Q: What does PBE give for GaAlN2 (R3m, rhombohedral)?
A: The cell volume per atom is 11 Å3/atom.

Q: What does PBE+D3(BJ) give for ZrSe3 (P21/m, monoclinic) (uniaxial strain ∥ [010]: +1%)?
A: The cell volume per atom is 23 Å3/atom.
As measured, unstrained ZrSe3 (P21/m) has a volume of 23.74 Å³/atom (diffraction).

Task: estimate the MACE-MPA-0 (machine-learned potential) result for Al2B2N3Sb (Amm2, orthorhombic) (remark: doubtful: it relaxed to a cell whose proportions differ from the given one's by over 8%).
Answer: cell volume per atom 15 Å3/atom

Q: What does r²SCAN+rVV10 give for Ag2F (P-3m1, trigonal)?
A: The cell volume per atom is 15 Å3/atom.
Measurements on it find a volume of 14.56 Å³/atom (diffraction).

Q: What does LDA give for Zr3Ti3In2C2 (P-4m2, tetragonal)?
A: The cell volume per atom is 16 Å3/atom.

Task: estimate the PBE result for CsPt2Se3 (R-3m, rhombohedral).
Answer: cell volume per atom 30 Å3/atom

Q: What does PBEsol give for Sr2HfPbO6 (Pmm2)?
A: The cell volume per atom is 14 Å3/atom.

Task: estimate the PBEsol result for In4AlP5 (Imm2, orthorhombic) (external pressure of 4 GPa).
Answer: cell volume per atom 23 Å3/atom

Q: What does MACE-MPA-0 (machine-learned potential) give for NbVO4 (Cmmm, orthorhombic) (uniaxial strain ∥ [001]: +2.25%)?
A: The cell volume per atom is 12 Å3/atom.

Q: What does MACE-MPA-0+D3(BJ) (machine-learned potential) give for δ-GaSe (P63mc, hexagonal)?
A: The cell volume per atom is 25 Å3/atom.
In the lab, GaSe (P63mc) shows a volume of 24.41 Å³/atom (diffraction).

Q: What does PBEsol give for Cd2LiGe (F-43m) (at 4.5 GPa)?
A: The cell volume per atom is 18 Å3/atom.

Task: estimate the PBE+D3(BJ) result for Ga2SeTe2 (R-3m, rhombohedral).
Answer: cell volume per atom 24 Å3/atom

Q: What does PET-MAD-S 1.6 (machine-learned potential) give for WMoO6 (P4/mmm, tetragonal)?
A: The cell volume per atom is 14 Å3/atom.

Q: What does PBEsol give for LaY5Al2O12 (Cm, monoclinic)?
A: The cell volume per atom is 13 Å3/atom.

Q: What does PBEsol give for InGa2B3As2P4 (P1)?
A: The cell volume per atom is 17 Å3/atom.

Q: What does PBEsol give for CsLiGe2 (Imm2, orthorhombic)?
A: The cell volume per atom is 41 Å3/atom.

Q: What does PET-MAD-S 1.6 (machine-learned potential) give for In2Ga5As7 (P1) (+2.4% biaxial strain in the (100) plane)?
A: The cell volume per atom is 25 Å3/atom.

Q: What does PET-MAD-S 1.6+D3(BJ) (machine-learned potential) give for YAl4N5 (R-3m, rhombohedral) ((10-10) plane strained biaxially by -1%)?
A: The cell volume per atom is 9 Å3/atom.

Q: What does rigid-ion Morse (force field) give for Mg4ZnO5 (R-3m, rhombohedral) (uniaxial strain ∥ [0001]: -1%)?
A: The cell volume per atom is 9 Å3/atom.

Q: What does RPBE give for Y2O3 (R-3c) (+1.5% biaxial strain in the (0001) plane)?
A: The cell volume per atom is 15 Å3/atom.
In experiments on unstrained Y2O3 (Ia-3), the volume is 14.87 Å³/atom (diffraction).

Q: What does PBE give for Mo4MnFeB4 (P4/m, tetragonal)?
A: The cell volume per atom is 11 Å3/atom.

Q: What does AM05 give for antiperovskite Mn3ZnC (Pm-3m, cubic) (spin polarisation off)?
A: The cell volume per atom is 10 Å3/atom.

Task: estimate the MACE-MPA-0 (machine-learned potential) result for Cd2CrO4 (I4/mmm, tetragonal).
Answer: cell volume per atom 12 Å3/atom

Q: What does PET-OMat-S (machine-learned potential) give for BaSe3 (P-421m, tetragonal) (uniaxial strain ∥ [100]: -3%)?
A: The cell volume per atom is 30 Å3/atom.
Experimentally, unstrained BaSe3 (P-421m) has a volume of 28.15 Å³/atom (diffraction).

Task: estimate the PBEsol result for MgCdW2O6 (Pmn21, orthorhombic).
Answer: cell volume per atom 11 Å3/atom

Q: What does PBEsol give for Zr3Ge3N8 (Imm2)?
A: The cell volume per atom is 12 Å3/atom.

Q: What does Tersoff (force field) give for Ge-IV (external pressure of 4 GPa)?
A: The cell volume per atom is 20 Å3/atom.
Measurements on Ge (Fd-3m) at ambient pressure find a volume of 22.63 Å³/atom (298 K, diffraction).

Q: What does PBEsol give for eta2-AlCu (C2/m, monoclinic)?
A: The cell volume per atom is 14 Å3/atom.
In experiments on it, the volume is 14.03 Å³/atom (diffraction).

Task: estimate the bond-order (force field) result for Cd4Te3Se (P-43m, cubic) ((111) plane strained biaxially by -0.5%).
Answer: cell volume per atom 32 Å3/atom

Task: estimate the optB88-vdW result for ReSSe (R3m, rhombohedral).
Answer: cell volume per atom 19 Å3/atom

Q: What does PBE+D3 give for SnSi5C6 (P3m1, trigonal) ((0001) plane strained biaxially by -1.6%)?
A: The cell volume per atom is 11 Å3/atom.

Q: What does MACE-MPA-0+D3(BJ) (machine-learned potential) give for Bi2FeAlO6 (R3, rhombohedral)?
A: The cell volume per atom is 12 Å3/atom.